| crystal | symmetry | system | theory | result | experiment |
|---|---|---|---|---|---|
| CsNaLiLaI6 | R3 | - | DFT (PBEsol) | elastic constant C44 3.77 GPa; highest zone-center phonon frequency of the computed cell 194.3 1/cm; formation energy referenced to the R3 phases of CsNa2LaI6 and CsLi2LaI6 -0.846 meV per atom; ν (Hill average) 0.338; longitudinal sound speed in the polycrystalline material 2.036 km/s; isotropic aggregate VS 1.006 km/s | - |
| Ca4Sn2Se7S | Pm | - | DFT (PBEsol) | isotropic aggregate VS 2.350 km/s; θD^el 266.4 K | - |
| Ti5Ga | Cmmm | - | HSE06 hybrid DFT | calculated bandgap energy 0.00 eV | - |
| SrCa3Ru4P4 | I4mm | - | DFT (PBEsol) | atomic volume 20.9 Å³ per atom | - |
| FeTe | P6_3/mmc | - | SevenNet-0 (machine-learned potential) | atomic volume 18.3 Å³ per atom | volume 17.67 Å³/atom (diffraction) |
| cubic perovskite SrFeO3 | Pm-3m | +3% biaxial strain in the (110) plane, other dimensions held | r2SCAN meta-GGA | magnetic moment 0.80 Bohr magnetons per atom | unstrained SrFeO3 (Pm-3m): saturation moment per atom 0.7 μB (in a saturating field, 4 K, pulsed-field magnetization along [111]) |
| Ti2VWN2 | P4mm | - | PET-MAD-S 1.6 (machine-learned potential) | elastic constant C44 94.38 GPa; ν (Hill average) 0.329; longitudinal sound speed in the polycrystalline material 5.387 km/s; isotropic aggregate VS 2.721 km/s; θD^el 398.5 K | - |
| Cs2Bi2O5 | P1 | uniaxial strain ε = -1.5% along [100] | BEEF-vdW | energy relative to the unstrained structure 0.912 meV per atom; uniaxial tensile stress (negative in compression) -0.851 GPa | - |